Calculated properties

Within r2SCAN meta-GGA, FeVO4 (I-4m2) is found to have a maximum site-projected spin moment of 3.793 Bohr magnetons. Experimentally, FeVO4 (P-1) has an ordered moment of 4.51 μB (for Fe, the largest of three sites, along the ellipse's major axis, at 2 K, by neutron diffraction).
A neutral vacant Sr site (VSr) in tetragonal Au2CaSr2 (P4/mbm, No. 127) (periodic cell with 40 atoms) was studied in HSE06 hybrid DFT, where its density of electronic states g(E) within roughly 0.4 eV on either side of the Fermi level equals 0.496 states/eV per atom.